DFT results

## AlGaY2N4 in C2/m, monoclinic, +0.5% [010] uniaxial strain
HSE06 results
computed VBM–CBM gap: 2.17 eV

## TiMo4Ge3 in I4/mmm
optB88-vdW results
computed VBM–CBM gap: 0.00 eV

## Ge3Sn4 in P-3m1
r2SCAN results
computed VBM–CBM gap: 0.00 eV

## NbHf2Se6 in C2/m, monoclinic
r2SCAN+D3(BJ) results
computed VBM–CBM gap: 0.00 eV

## red lead in P21/c, monoclinic, in the unit cell of Sn3O4
HSE06 results
computed VBM–CBM gap: 2.76 eV
expt.: Pb3O4 (P42/mbc): band gap 2.1 eV (n-type)

## selenium in Cmme, orthorhombic, at a pressure of 4.5 GPa
rVV10 results
computed VBM–CBM gap: 0.00 eV
expt.: Se (trigonal) at ambient pressure: band gap 1.8 eV (300 K, direct)

## C12H14Cl4N4O2Pt in P-1, triclinic, at a pressure of 1.5 GPa
MN15 results
computed VBM–CBM gap: 4.72 eV

## γ-nitrogen
GW (G0W0 from HSE06) results
computed VBM–CBM gap: 13.62 eV
expt.: N2 (Pa-3): optical gap 8.5 eV (film, 6 K, VUV absorption)